{"formula": "CsCuZrSe3", "sg": "Cmcm", "xc": "r²SCAN", "high-frequency dielectric constant": 8.51}
{"formula": "palmierite-type Ba3V2O8", "xc": "r²SCAN", "high-frequency dielectric constant": 3.68, "frequency of the lowest-lying optic mode at the zone centre [cm^-1]": 41, "maximum phonon frequency ω_max at Γ (with NAC) [cm^-1]": 935}
{"formula": "Hg3W2O9", "sg": "P21/m", "xc": "HSE06", "high-frequency dielectric constant": 3.00, "frequency of the lowest-lying optic mode at the zone centre [cm^-1]": 10, "maximum phonon frequency ω_max at Γ (with NAC) [cm^-1]": 1021}
{"formula": "BaCa(O2)2", "sg": "P-1", "xc": "r²SCAN", "high-frequency dielectric constant": 3.32, "frequency of the lowest-lying optic mode at the zone centre [cm^-1]": 61, "maximum phonon frequency ω_max at Γ (with NAC) [cm^-1]": 919, "average frequency of the IR-active modes [cm^-1]": 145}
{"formula": "SrZn2O3", "sg": "Immm", "xc": "r²SCAN", "high-frequency dielectric constant": 4.14, "frequency of the lowest-lying optic mode at the zone centre [cm^-1]": 96, "maximum phonon frequency ω_max at Γ (with NAC) [cm^-1]": 647}
{"formula": "cubic perovskite LaAlO3", "xc": "HSE06", "high-frequency dielectric constant": 4.22, "frequency of the lowest-lying optic mode at the zone centre [cm^-1]": 148, "maximum phonon frequency ω_max at Γ (with NAC) [cm^-1]": 756, "observed": "LaAlO3 (phase not stated): electronic permittivity 4"}
{"formula": "alpha-Ag3VO4", "xc": "HSE06", "high-frequency dielectric constant": 4.41, "frequency of the lowest-lying optic mode at the zone centre [cm^-1]": 35, "maximum phonon frequency ω_max at Γ (with NAC) [cm^-1]": 883}
{"formula": "alpha-quartz-type GaAsO4", "sg": "P3121", "xc": "r²SCAN", "high-frequency dielectric constant": 2.91, "frequency of the lowest-lying optic mode at the zone centre [cm^-1]": 44, "maximum phonon frequency ω_max at Γ (with NAC) [cm^-1]": 963}
{"formula": "scheelite-type BaMoO4", "xc": "r²SCAN", "high-frequency dielectric constant": 3.38, "frequency of the lowest-lying optic mode at the zone centre [cm^-1]": 77, "maximum phonon frequency ω_max at Γ (with NAC) [cm^-1]": 912}
{"formula": "KTaO3", "sg": "Pm-3m", "xc": "r²SCAN", "high-frequency dielectric constant": 4.91, "frequency of the lowest-lying optic mode at the zone centre [cm^-1]": -20, "maximum phonon frequency ω_max at Γ (with NAC) [cm^-1]": 798, "observed": "electronic permittivity 4.3 (single crystal, infrared reflectivity)"}
{"formula": "Ca7PbZr8(BO3)16", "sg": "R-3", "xc": "PBE0", "high-frequency dielectric constant": 3.20}